Calculated properties

MgCdSeTe (R3m), +2% biaxial strain in the (10-10) plane, other dimensions held by GW (G0W0 from r²SCAN) -> calculated minimum direct band gap 1.984 eV
Sn<sub>2</sub>SrZn (Cmcm) by r²SCAN -> average DOS within approximately ±0.2 eV of the Fermi level 0.255 states/eV per atom
Cu<sub>5</sub>Ta<sub>3</sub> (P4/mmm), +0.8% biaxial strain parallel to (001) by r²SCAN -> a-axis lattice constant 2.789 Å, length of lattice vector c 14.46 Å, crystal density 12.70 g/cm3, nearest-neighbor distance averaged over all atoms 2.615 Å, shortest center-to-vertex distance in the Ta coordination polyhedron 2.739 Å, longest Ta bond length in the first coordination shell 2.789 Å
Cu5Zn4Pb (P4/mmm) by PET-OMAD-S (machine-learned potential) (remark: without LO-TO splitting) -> highest Γ-point phonon frequency 197 1/cm
V2Pt3S4Se6 (P3m1), -0.75% biaxial strain in the (0001) plane by PBEsol+DMFT -> highest long-lived on-site d-electron moment in the paramagnetic (PM) phase 1.350 μ_B, max. instantaneous d moment 2.092 μ_B, quasiparticle mass enhancement 2.102
AlGaInN<sub>3</sub> (I4mm) by vdW-DF-cx (remark: doubtful: it includes the strain energy of another functional's geometry) -> formation energy per atom -0.50 eV per atom
rhombohedral bismuth (R-3m), uniaxially strained by +1.5% along [11-20] by PET-OMat-S (machine-learned potential) -> volume per atom 36.9 A^3/atom [lab value: unstrained Bi (R-3m): volume 35.38 Å³/atom (diffraction)]
Cu2InBSe4 (C2) by r²SCAN0 -> absorption edge at α = 10 μm⁻¹ 3.458 eV, reflectivity at 589 nm 22.78 %, refractive index at 589 nm 2.826, Im(ñ) at 589 nm 0.000, refractive index at 193 nm 2.953, Im(ñ) at 193 nm 1.153